trigonal HfS<sub>5</sub>SeTi<sub>2</sub> (space group P3m1, #156) by LDA -> volume 19 Å3/atom
tetragonal calcium aluminum selenide (CaAl<sub>2</sub>Se<sub>4</sub>) (space group I422, #97) by PET-OMat-S+D3(BJ) (machine-learned potential) -> volume 24 Å3/atom
tetragonal intermetallic Ca<sub>4</sub>MgAg (space group P4/mmm, #123) by r2SCAN+SOC -> volume 33 Å3/atom
tetragonal intermetallic MoPt<sub>3</sub> (space group P4/mmm, #123) by EAM (force field) -> volume 15 Å3/atom
HfO2 (space group P42/nmc), -2.4% biaxial strain in the (001) plane by r²SCAN -> volume 11 Å3/atom; vs measured: unstrained HfO2 (P21/c): volume 11.53 Å³/atom (diffraction)
orthorhombic intermetallic Gd<sub>2</sub>CoIr<sub>5</sub>Pt<sub>4</sub> (space group Immm, #71) by HISS (remark: doubtful: the cell isn't fully relaxed) -> volume 17 Å3/atom
tetragonal manganese tin nitride (MnSnN<sub>2</sub>) (space group I-42d, #122) by PET-OMat-S (machine-learned potential) (remark: not the ground state) -> volume 15 Å3/atom
hexagonal hafnium zirconium molybdenum nitride (Hf<sub>2</sub>Zr<sub>3</sub>MoN<sub>6</sub>) (space group P-62m, #189) by HSE06 -> volume 11 Å3/atom
orthorhombic intermetallic SrCaAu<sub>2</sub>Zn (space group Imm2, #44) by AM05 -> volume 24 Å3/atom
trigonal scandium yttrium nitride (Sc<sub>2</sub>YN<sub>3</sub>) (space group P-3m1, #164) by r²SCAN -> volume 13 Å3/atom
bixbyite In2O3 (space group Ia-3) by GGA-PBEsol -> volume 13 Å3/atom; vs measured: volume 12.94 Å³/atom (diffraction)
tetragonal intermetallic NbRh (space group P4/mmm, #123), -0.8% biaxial strain in the (100) plane by BEEF-vdW -> volume 16 Å3/atom; vs measured: unstrained NbRh (P4/mmm): volume 15.38 Å³/atom (diffraction)
scheelite-type MoO<sub>4</sub>Sr (space group I4<sub>1</sub>/a, #88) by PET-MAD-S 1.6 (machine-learned potential) -> volume 15 Å3/atom; vs measured: volume 14.71 Å³/atom (diffraction)
tetragonal intermetallic Ti<sub>3</sub>PtZn<sub>2</sub> (space group P4mm, #99) by HSE06 -> volume 16 Å3/atom
Ba2SrO3 (space group Cmcm), at 6 GPa by GGA-PBEsol -> volume 18 Å3/atom
hexagonal manganese nitride (Mn<sub>3</sub>N) (space group P-6m2, #187) by PET-OMat-S (machine-learned potential) -> volume 9 Å3/atom
trigonal rubidium iridium sulfide (RbIrS<sub>2</sub>) (space group P-3m1, #164) by MS1 -> volume 22 Å3/atom
tetragonal intermetallic RuCo<sub>2</sub>Ga<sub>3</sub> (space group P4/mmm, #123) by HSE06 -> volume 12 Å3/atom
orthorhombic intermetallic TaW (space group Cmme, #67) by PET-OMat-S (machine-learned potential) -> volume 17 Å3/atom
monoclinic magnesium zinc selenide (Mg<sub>5</sub>ZnSe<sub>6</sub>) (space group Cm, #8) by GGA-PBEsol -> volume 26 Å3/atom
tetragonal potassium niobium oxide (K<sub>3</sub>NbO<sub>4</sub>) (space group I4/mmm, #139) by GGA-PBEsol -> volume 16 Å3/atom
orthorhombic ordered Al<sub>2</sub>Ge<sub>0.5</sub>Sn<sub>0.5</sub>O<sub>5</sub> (space group Amm2, #38) by GGA-PBEsol -> volume 10 Å3/atom
tetragonal CGe<sub>4</sub>Sn (space group I-4m2, #119), +0.75% biaxial strain in the (001) plane by GGA-PBEsol -> volume 21 Å3/atom
SbTeS (space group P-1) by HSE06 (remark: doubtful: the cell's symmetry or starting geometry may have kept it from a lower structure) -> volume 30 Å3/atom